Simulation summary

| Crystal | Space group | System | Method | Remark | Result | measured |
|---|---|---|---|---|---|---|
| Ta₂Zn₂N | P3̄m1, trigonal | - | r2SCAN meta-GGA | - | average volume per atom 13.9 A^3/atom | - |
| TlHf2Se4 | Cmcm | - | r2SCAN+rVV10 | - | magnetic moment 0.00 μB/atom | - |
| Hf₂BN | R3̄m, rhombohedral | (0001) surface | r2SCAN meta-GGA | - | γ_surf 2.66 J m⁻² | - |
| AgBi₄S₇ | Cm, monoclinic | - | r2SCAN+rVV10 | - | average volume per atom 24.5 A^3/atom | - |
| Ti₅N₇ | P4/mmm, tetragonal | - | r2SCAN meta-GGA | - | theoretical density 4.59 g/cm³; ΔE vs. competing phases 105 meV/atom; E_coh per atom 6.30 eV atom⁻¹; density of states at the Fermi level 0.49 per eV per atom | - |
| AlTe | C2/m, monoclinic | - | r2SCAN+rVV10 | - | theoretical density 4.07 g/cm³; ΔE vs. competing phases 3 meV/atom; E_coh per atom 3.56 eV atom⁻¹ | - |
| BaCa6O(PO4)4 | R-3m | - | r2SCAN meta-GGA | - | average volume per atom 13.0 A^3/atom | BaCa6O(PO4)4 (C2/m): volume = 13.06 Å³/atom (294 K, diffraction) |
| Er₂O₂Se | P3̄m1, trigonal | - | r2SCAN meta-GGA | - | theoretical density 8.91 g/cm³; ΔE vs. competing phases -87 meV/atom | - |
| Rh2GeAs | Pmn21 | (111) surface | r2SCAN meta-GGA | - | γ_surf 1.56 J m⁻² | - |
| InGa₃Se₅ | P1, triclinic | - | r2SCAN+rVV10 | - | bulk modulus 25 GPa | - |
| Sb₈Se₉S₃ | P1̄, triclinic | - | HSE06+D3 | - | average volume per atom 25.1 A^3/atom | - |
| CsCuHfSe₃ | Pnma, orthorhombic | - | HSE06 hybrid DFT | - | computed bandgap energy 1.15 eV | CsCuHfSe3 (Cmcm): band gap = 1.2 eV (powder, diffuse reflectance) |
| Rb₂LiGdH₆ | Fm3̄m, cubic | - | r2SCAN+rVV10 | - | average volume per atom 16.6 A^3/atom | - |
| Nd₂(C₂H₁₀N₂)(SO₄)₄ | P1̄, triclinic | - | r2SCAN+D4 | - | rigidity modulus 21 GPa; Young's modulus E 55 GPa | - |
| Cs24Sn7As2Te23 | P1 | (1-10) surface | r2SCAN meta-GGA | may be polar | γ_surf 0.20 J m⁻² | - |
| Ni₃Ga₄Sb | R3m, rhombohedral | - | r2SCAN meta-GGA | - | magnetic moment 0.00 μB/atom | - |